DFT results

Within r²SCAN, rhombohedral GeSnO3 (R-3c) is found to have a theoretical smallest direct gap of 2.765 eV.
Within HSE, rhombohedral TiMo4 (R-3m) (remark: without LO-TO splitting) is found to have a highest zone-center phonon frequency of 292 cm-1.
Within r²SCAN, La2Ag2Al (Immm) is found to have an elastic Debye temperature of 169.8 K.
Within r²SCAN, B5N2P2As (I-4m2) (remark: without LO-TO splitting) is found to have a highest zone-center phonon frequency of 940 cm-1.
tetragonal CaYPt2 (P4/mmm) was studied in r2SCAN+SOC, where its density of states within about 0.2 eV of the Fermi level equals 0.425 states/eV per atom and its mean Fermi velocity equals 6.934 10⁵ m/s.
Within PET-OMat-S (machine-learned potential), orthorhombic MgZn3S2Se2 (Fmm2) (on the lattice of MgCd3S2Se2) is found to have a lowest optical phonon at the zone centre (negative if imaginary) of 66.48 cm⁻¹.
LaPdSn (P-6m2) was studied in BEEF-vdW, where its volume equals 25.8 Å³/atom.
rhombohedral TiSiCSn (R3m) was studied in GGA-PBEsol, where its net magnetic moment equals 0.13 μB/atom.
Within GGA-PBEsol, triclinic Cs2ZrBr3Cl3 (P1) is found to have a shear modulus (Hill average) of 5.06 GPa, a Young's modulus (Hill average) of 13.23 GPa, a highest zone-centre vibration of the computed cell of 298.2 cm⁻¹, an energy of mixing from Cs2ZrCl6 and Cs2ZrBr6 in the P-3m1 structure of 3.820 meV/atom, a Poisson's ratio (Hill average) of 0.307 and a longitudinal speed of sound in a polycrystal of 2.137 km/s.
Within PET-MAD-S 1.6 (machine-learned potential), monoclinic InPbI2Br (Cm) is found to have a formation energy of -0.88 eV/atom.
hexagonal Zr3ZnGa3Ge2 (P-62m) was studied in MACE-MPA-0 (machine-learned potential), where its formation energy equals -0.47 eV/atom.
Within GGA-PBEsol, orthorhombic Ti2TaC3 (Immm) is found to have a density of states within about 0.2 eV of the Fermi level of 0.271 states/eV per atom, a Drude plasma energy (mean over directions) of 5.574 eV and a resistivity times mean free path, ρλ (mean over directions) of 10.65 10⁻¹⁶ Ω m².
Within PBEsol+DMFT, orthorhombic V3Cu (Cmmm) (at 5 GPa) is found to have a largest lasting moment of a d shell in the paramagnet of 0.213 μB, a largest instantaneous moment of a d shell of 1.903 μB and a mass enhancement of the quasiparticles of 1.250.
Within r2SCANh, NbRuSb half-Heusler is found to have a volume of 19.3 Å³/atom.
Experimentally, YPb2 (Cmcm) has a volume of 27.77 Å³/atom (diffraction). Within r2SCAN+SOC, orthorhombic YPb2 (Cmcm) is found to have a volume of 28.4 Å³/atom.
Within LDA, Li3NbO4 (I4/mmm) (at 9 GPa) is found to have a theoretical smallest direct gap of 1.128 eV.
cubic CsRbNaAlH6 (F-43m) was studied in PBEsol+D3(BJ), where its mean electronic relative permittivity equals 3.669, its long-wavelength refractive index (mean over directions) equals 1.915 and its birefringence (extraordinary less ordinary index) equals 0.000.
Zr4NiRu (I422) was studied in r²SCAN, where its volume equals 19.3 Å³/atom.
Within SevenNet-0 (machine-learned potential), cubic TaTiFe4 (F-43m) is found to have a volume of 12.8 Å³/atom.
tetragonal CaNi2Ge2 (I4/mmm) was studied in r²SCAN, where its lattice constant a equals 4.048 Å, its lattice constant c equals 9.984 Å, its density equals 6.146 g/cm³ and its mean distance to the nearest neighbour equals 2.503 Å.
trigonal Sr2MgS3 (P-3m1) was studied in GLLB-SC, where its mean electron effective mass equals 0.47 m_e.
rhombohedral MgHfO3 (magnesium hafnate) (R32) was studied in PET-OMAD-S (machine-learned potential), where its volume equals 12.1 Å³/atom.
As measured, CdS (P63mc) has a band gap of 2.4 eV (bulk). rhombohedral CdS (cadmium(II) sulfide) (R3m) was studied in GW (G₀W₀@r2SCAN), where its theoretical smallest direct gap equals 2.070 eV.
orthorhombic ordered Mg0.5Hg0.5S (Pmn2_1) was studied in HISS, where its lowest optical phonon at the zone centre (negative if imaginary) equals 24.48 cm⁻¹.